First-principles data

We ran DFT (r2SCAN) on CaAg2Zn2 in I4/mmm and found that its energy of formation is -0.21 eV per atom.
We ran DFT (r2SCAN) on UTa2C2 in P-3m1 and found that its energy of formation is -0.45 eV per atom.
We ran r2SCAN+rVV10 on B2TeSe2 in Cmcm and found that its energy of formation is 0.11 eV per atom.
We ran r2SCAN+rVV10 on HgBr2 in Pnma and found that its energy of formation is -0.53 eV per atom. Experiment gives HgBr2 (Cmc21) a formation enthalpy of -170.7 kJ/mol (298 K).
We ran r2SCAN+rVV10 on UAsTe in P4/nmm and found that its energy of formation is -0.98 eV per atom.
When Lu2VO5 in C2/m is calculated with DFT (r2SCAN), the energy of formation is -3.44 eV per atom.
When ScAlGe in Cmcm is calculated with DFT (r2SCAN), the energy of formation is -0.64 eV per atom.
We ran DFT (r2SCAN) on TlGaF4 in P4/mbm and found that its energy of formation is -2.63 eV per atom.
We ran DFT (r2SCAN) on NpReB4 in Cmmm (ISPIN = 1) and found that its energy of formation is -0.41 eV per atom.
We ran DFT (r2SCAN) on rocksalt HgTe in Fm-3m and found that its energy of formation is -0.05 eV per atom. Experiment gives HgTe (cubic, F-43m) a formation enthalpy of -32.2 kJ/mol (298 K).
When KNiInF6 in P-31c is calculated with r2SCAN+U, the energy of formation is -2.72 eV per atom.
We ran DFT (r2SCAN) on Cr3ReN in P4/mmm and found that its energy of formation is -0.26 eV per atom.
When thortveitite-type Cd2As2O7 in C2/m is calculated with DFT (r2SCAN), the energy of formation is -1.41 eV per atom.
We ran DFT-PBE on Cs2MnSe2 in Ibam and found that its energy of formation is -0.98 eV per atom.
We ran DFT (r2SCAN) on CaYAlO4 in I4mm and found that its energy of formation is -3.51 eV per atom.
When Ta3Co3BeP2 in P-62m is calculated with DFT (r2SCAN), the energy of formation is -0.59 eV per atom.
We ran r2SCAN+D4 on alpha-GeTe and found that its energy of formation is -0.04 eV per atom. Experimentally, it has a formation enthalpy of -33.5 kJ/mol.
When Li4PdZnGe2 in P-4m2 is calculated with DFT (r2SCAN), the energy of formation is -0.47 eV per atom.
When LaRhPb2 in Cmcm is calculated with DFT (r2SCAN), the energy of formation is -0.61 eV per atom.
When Fe5F14 in Cmmm is calculated with r2SCAN+U, the energy of formation is -2.57 eV per atom.
When WC-type ZrS is calculated with DFT (r2SCAN), the energy of formation is -1.86 eV per atom.
When WO3 in R-3c is calculated with DFT (r2SCAN), the energy of formation is -2.27 eV per atom. In the lab, WO3 (P21/c) shows a formation enthalpy of -842.9 kJ/mol, or -2.184 eV/atom.
We ran r2SCAN+rVV10 on Cs3PtI in Pm-3m and found that its energy of formation is -0.65 eV per atom.
We ran DFT (r2SCAN) on K3IrO2 in P4_2/mnm and found that its energy of formation is -1.06 eV per atom.